monoclinic HfTi3O8 (hafnium titanium oxide) (space group P2/m) by DFT-PBE → V/N 11.2 A^3/atom
tetragonal hafnium germanate (space group I41md) by MACE-MPA-0 (machine-learned potential) (remark: without LO-TO splitting) → highest phonon wavenumber at q = 0 (without LO–TO splitting) 798 cm-1
Sb2STe2, two-dimensional structure, under an in-plane biaxial strain of -2.4% by DFT-r2SCAN → ionization potential (IP) 5.23 eV
rhombohedral Al4HfZrC5 (aluminum hafnium zirconium carbide) (space group R3m), under an applied pressure of 4.5 GPa by DFT (LDA) → density of states N(E) averaged over approximately E_F ± 0.4 eV 0.158 states/eV per atom
cubic gallium(III) arsenide by GW (G0W0 from PBE) → calculated smallest direct gap 0.998 eV [lab value: band gap = 1.43 eV (sphalerite, at Γ)]
orthorhombic PbMgSSe (space group Pmm2) by DFT-r2SCAN → effective mass of electrons 0.44 m0
cubic PbVO3 by DFT-PBE → unit-cell edge length a 3.907 Å, D_calc 8.523 g/cm³, average nearest-neighbor distance 2.115 Å
wurtzite boron nitride by LAK → V/N 6.0 A^3/atom [lab value: BN (F-43m): volume = 5.91 Å³/atom (diffraction)]
trigonal vanadium hemicarbide (space group P-3m1), at the lattice parameters of Nb2C by AM05 → density of states N(E) averaged over approximately E_F ± 0.2 eV 0.848 states/eV per atom, Fermi velocity averaged over the Fermi surface 1.851 10⁵ m/s
Ga3AlN4 (space group P-43m) by DFT-PBEsol (remark: without LO-TO splitting) → highest phonon wavenumber at q = 0 (without LO–TO splitting) 693 cm-1
orthorhombic Rh-Cu compound RhCu (space group Pmma) by DFT-PBE → min. optical phonon freq. at Γ (imag. as negative) 101.3 cm-1
orthorhombic CdZnSSe (space group Pmm2), +1.5% equibiaxial strain in (100) by MACE-MPA-0 (machine-learned potential) (remark: without LO-TO splitting) → highest phonon wavenumber at q = 0 (without LO–TO splitting) 245 cm-1